Simulation summary

BaHfTa2O8 [P-3m1]; PBEsol; elastic stiffness coefficient c13: 34.78 GPa; elastic stiffness coefficient c33: 94.24 GPa; elastic stiffness coefficient c44: 18.40 GPa; ν_VRH: 0.345; speed of sound (longitudinal, polycrystalline): 3.948 km/s; speed of sound (shear waves, polycrystal): 1.920 km/s
Ti3ZrBi2P2 [P-6m2], at 5 GPa; r2SCAN; volume per atom: 18.8 Å3/atom
monoclinic Al₇GaP₂As₆ [Pm], -2% biaxial strain in the (100) plane; PBEsol; volume per atom: 21.7 Å3/atom
YAuTe2 [P-3m1], on the lattice of YAgTe2; PET-OMat-S+D3(BJ) (machine-learned potential); elastic stiffness coefficient c11: 75.18 GPa; elastic stiffness coefficient c12: 41.70 GPa; elastic stiffness coefficient c13: 47.75 GPa; elastic stiffness coefficient c33: 87.99 GPa; elastic stiffness coefficient c44: 0.39 GPa
tetragonal AgCoTi₄ [P4/mmm]; r2SCAN; DOS within ~0.2 eV of EF: 0.588 states/eV per atom; spin polarization near EF: 7.42 %; largest single-site spin moment (m_max): 1.163 μ_B
tetragonal VWO₄ [I4₁md]; r2SCAN; volume per atom: 10.5 Å3/atom
orthorhombic Au₅CaSi₂ [Immm]; PBEsol; DOS within ~0.2 eV of EF: 0.319 states/eV per atom
LaPtSbO6 [P312]; HSE06; calculated band-gap energy: 4.21 eV
monoclinic InZnAuSe₃ [Cm]; PBEsol (remark: without LO-TO splitting); highest-frequency Γ mode without LO–TO splitting: 226 1/cm
orthorhombic inverse perovskite Ca₃SiO [Pnma], -0.75% uniaxial strain along [100]; r2SCAN; volume per atom: 20.8 Å3/atom [measured: unstrained Ca3SiO (Pnma): volume 20.98 Å³/atom (diffraction)]
Zr2IrNi3Si4 [P-4m2], -0.5% biaxial strain in the (001) plane; LDA; DOS within ~0.2 eV of EF: 0.413 states/eV per atom
trigonal Sn₂ZrO₆ [P3̄1m]; rigid-ion Morse (force field); frequency of the lowest Γ-point optical mode (negative values denote imaginary frequencies): 125.2 1/cm